Calculated properties

ordered Ba0.25Sr0.25Ca0.5TiO3 (I4/mmm), ε_biax = +3% in the (001) plane | DFT-r2SCAN | volume 12 Å³ per atom
YbC6 (P63/mmc), ε_biax = -2.25% in the (0001) plane | DFT-r2SCAN | volume 10 Å³ per atom
ceria (cerium(IV) oxide) (Fm-3m), ε_biax = -1% in the (001) plane | PET-OMat-S+D3(BJ) (machine-learned potential) | volume 13 Å³ per atom [lab value: unstrained CeO2 (Fm-3m): volume 13.19 Å³/atom (295 K, diffraction)]
Sc2YN3 (Immm) | SevenNet-0 (machine-learned potential) | volume 13 Å³ per atom
Al3Bi3N8 (P-6), at 15 GPa | PET-OMAD-S (machine-learned potential) | volume 13 Å³ per atom
CuGe2Sn3O6 (P4mm) | rev-vdW-DF2 | volume 16 Å³ per atom
ordered Mg0.5Zn0.5O (Pmn21) | AM05 | volume 12 Å³ per atom
InGa4AlSb6 (Cm), ε_biax = -3% in the (001) plane | DFT (LDA) | volume 28 Å³ per atom